Within PBE, Co$_{3}$Fe$_{2}$Ni$_{2}$ (I4mm, No. 107) ([110] axis strained uniaxially by +3.6%) is found to have a V/N of 11 Å3/atom.
Within LDA, Ba$_{2}$O$_{6}$SnTi (P4/mmm, No. 123) (-3% equibiaxial strain in (110), other strain components zero) is found to have a mean in-plane stress σ$_{∥}$ (positive = tensile) of -15.38 GPa.
NSr$_{2}$ (R-3m, No. 166) was studied in r2SCAN, where its electronic density of states near the Fermi level (within about 0.2 eV) equals 0.286 states/eV per atom and its avg. Fermi velocity v$_{F}$ equals 5.196 10⁵ m/s.
Within PBEsol, Co$_{3}$Cu$_{3}$NbTa (P-6m2, No. 187) ((11-20) in-plane biaxial strain of -1.2%) is found to have a V/N of 12 Å3/atom.
Within HSE06@PBE, ordered In$_{0.5}$Al$_{0.5}$P (P-4m2, No. 115) ((001) in-plane biaxial strain of +1%) is found to have a calculated E$_{g}$ (direct) of 2.151 eV. Experiment gives In0.5Al0.5P (alloy, F-43m) a smallest direct gap of 2.69 eV (film, 5 K).
CsF$_{6}$NiRh (Imma, No. 74) was studied in PBE+U, where its net magnetization equals 0.0 μB per atom.
Within PBE, MnO$_{6}$Zn$_{5}$ (P3m1, No. 156) ([11-20] axis strained uniaxially by +3%) is found to have an a-axis lattice constant of 3.299 Å, a c-axis lattice parameter of 15.85 Å, a crystallographic density D$_{x}$ of 5.202 g/cm³, a mean nearest-neighbour distance of 2.015 Å, a smallest first-neighbour distance of manganese of 2.036 Å and a distance from manganese to the furthest atom in its first coordination sphere of 2.049 Å.
Within MACE-MPA-0 (machine-learned potential), Fe$_{4}$MgNiO$_{8}$ (R3m, No. 160) (-2.4% equibiaxial strain in (0001), other strain components zero) (remark: not the ground state) is found to have an E(ε) − E(0) of 15.48 meV/atom and a mean in-plane stress σ$_{∥}$ (positive = tensile) of -9.349 GPa.
Within PET-OMat-S (machine-learned potential), α-alane (AlH$_{3}$) is found to have a formation energy of 0.0 eV atom⁻¹. As measured, AlH3 (R-3c) has a formation enthalpy of -11.42 kJ/mol (α, 298 K).
ordered Sn$_{0.5}$Ge$_{0.5}$O$_{2}$ (Pmn2$_{1}$, No. 31) was studied in PBE, where its distance from oxygen to the furthest atom in its first coordination sphere equals 2.108 Å.
AlMo$_{6}$Pt (Pm-3, No. 200) (+3% uniaxial deformation along [110], cell otherwise fixed) was studied in PBEsol, where its electronic density of states near the Fermi level (within about 0.2 eV) equals 0.562 states/eV per atom, its E(ε) − E(0) equals 16.50 meV/atom and its uniaxial stress (tension positive) equals 11.61 GPa.
Within PBE0@PBE, Si5Ge3 (P-43m) (-2.4% biaxial strain in the (111) plane) is found to have a calculated electronic band gap of 1.4 eV.
BiSbS3 (R3m) (+3% uniaxial strain along [1-100]) was studied in PBE+D3(BJ), where its a-axis lattice constant equals 4.026 Å, its c-axis lattice parameter equals 26.92 Å, its crystallographic density D$_{x}$ equals 5.737 g/cm³, its mean nearest-neighbour distance equals 2.732 Å, its smallest first-neighbour distance of sulfur equals 2.663 Å and its distance from sulfur to the furthest atom in its first coordination sphere equals 2.971 Å.
ordered Si$_{0.5}$Ge$_{0.5}$ (Pmma, No. 51) (+2.4% equibiaxial strain in (100), other strain components zero) was studied in PBEsol, where its lowest q = 0 optical phonon frequency ν$_{opt}$ (minus sign if imaginary) equals 100.6 cm-1.
Within PBE, Mg2CrO4 (I4/mmm) is found to have a crystallographic density D$_{x}$ of 3.700 g/cm³, a mean nearest-neighbour distance of 1.886 Å, an a-axis lattice constant of 3.676 Å, a c-axis lattice parameter of 10.94 Å and an average distance from the Mg site to its first coordination shell of 1.931 Å.
ZrNbTi2O8 (C222) was studied in PBE (remark: doubtful), where its electronic density of states near the Fermi level (within about 0.4 eV) equals 0.351 states/eV per atom and its spin polarization around the Fermi energy equals 39.79 %.
Within PBE, B1 MgTe is found to have a bulk modulus B of 47 GPa.
Within LDA, ordered Zr$_{0.5}$Ti$_{0.5}$N (P3m1, No. 156) is found to have an a-axis lattice constant of 3.083 Å, a c-axis lattice parameter of 15.08 Å, a crystallographic density D$_{x}$ of 6.706 g/cm³, a mean nearest-neighbour distance of 2.162 Å and a shortest distance between titanium and a neighbouring atom of 2.123 Å.
N$_{2}$WZr (P-6m2, No. 187) was studied in rSCAN, where its electronic density of states near the Fermi level (within about 0.2 eV) equals 0.369 states/eV per atom and its avg. Fermi velocity v$_{F}$ equals 6.444 10⁵ m/s.
ordered Mg$_{0.25}$Zn$_{0.75}$O (P3m1, No. 156) ((0001) in-plane biaxial strain of -1.6%) was studied in rigid-ion Morse (force field), where its V/N equals 12 Å3/atom.
Within LDA, ordered InTe$_{0.5}$Se$_{0.5}$ (P3m1, No. 156) is found to have a V/N of 30 Å3/atom.
wurtzite BeTe (P6$_{3}$mc, No. 186) ([11-20] axis strained uniaxially by +0.75%) was studied in PBEsol, where its calculated electronic band gap equals 2.0 eV. When unstrained BeTe (zinc blende, F-43m) is measured, the band gap is 2.8 eV (300 K, indirect, optical reflection).
MnFe2CoNi8 (Pmm2) (+1.6% biaxial strain in the (010) plane, other dimensions held) was studied in PBE, where its net magnetization equals 1.3 μB per atom.
Within r2SCAN, Hf$_{2}$IrSi$_{4}$Ti (Pm, No. 6) ([010] axis strained uniaxially by -0.75%) is found to have an a-axis lattice constant of 5.031 Å, a cell parameter along the b axis of 3.754 Å, a c-axis lattice parameter of 6.598 Å, a crystallographic density D$_{x}$ of 9.459 g/cm³, a mean nearest-neighbour distance of 2.500 Å and a smallest first-neighbour distance of titanium of 2.596 Å.